DFT results

- NiB [Cmcm, No. 63]: r²SCAN unit cell dimension a 2.918 Å, unit-cell parameter b 7.307 Å, unit-cell edge length c 2.963 Å, mass density 7.307 g/cm³, average distance from each atom to its closest neighbor 1.934 Å, shortest Ni nearest-neighbor distance 2.084 Å [measured: a = 2.925, b = 7.396, c = 2.966 Å (diffraction, on the paper's own axes), density = 7.13 g/cm³ (CrB type)]
- Y2AlSi2 [Immm]: SCAN+rVV10 density of electronic states g(E) within roughly 0.2 eV on either side of the Fermi level 0.453 states/eV per atom
- PdNb2S4Se2 [C2/m, No. 12], under uniaxial strain of -0.5% in the [010] direction: rVV10 (remark: without LO-TO splitting) maximum zone-center phonon frequency (no LO-TO splitting) 358 cm^-1
- LaPtIn3 [I4mm, No. 107], (001) biaxial strain, ε = +1%: HSE06 (remark: without LO-TO splitting) maximum zone-center phonon frequency (no LO-TO splitting) 192 cm^-1
- CdZn4Se4Te [R3m, No. 160], pressurized to 1.5 GPa: LDA mean atomic volume 23.4 Å^3/atom
- Ti3CO8 [P1, No. 1]: GGA-PBEsol (remark: doubtful) effective mass of electrons 3.19 m₀
- BeZn3Se2STe [Cm]: r²SCAN hole effective mass mh* harmonically averaged over directions 0.366 m₀
- Ta2AgPt5 [P4/mmm]: WC density of electronic states g(E) within roughly 0.2 eV on either side of the Fermi level 0.410 states/eV per atom
- TeS [P63/mmc]: HISS computed energy band gap 0.00 eV
- Y2Cu2Te [P-6m2, No. 187]: HSE06 density of electronic states g(E) within roughly 0.2 eV on either side of the Fermi level 0.494 states/eV per atom
- SrCaMgS3 [C2/c, No. 15], with the lattice vectors of SrCaMgSe3: CAM-B3LYP computed energy band gap 6.21 eV
- CsAuZnSe2 [Cmme, No. 67]: HSE06 computed energy band gap 2.73 eV
- K4SeS5 [Cm, No. 8]: r²SCAN mass density 2.374 g/cm³, average distance from each atom to its closest neighbor 2.577 Å, unit cell dimension a 10.05 Å, unit-cell parameter b 7.359 Å, unit-cell edge length c 7.482 Å, lattice angle β of the conventional cell 90.48 °
- BaO [P63/mmc], at 4 GPa: r²SCAN (remark: without LO-TO splitting) maximum zone-center phonon frequency (no LO-TO splitting) 282 cm^-1 [measured: BaO (Fm-3m) at ambient pressure: highest zone-centre phonon = 146 cm⁻¹ (infrared TO mode)]
- CoPt8 [I4/mmm, No. 139]: HSEsol computed energy band gap 0.00 eV
- Sc3LiAl2 [P4/mmm, No. 123]: HSE06 E_form -0.31 eV/atom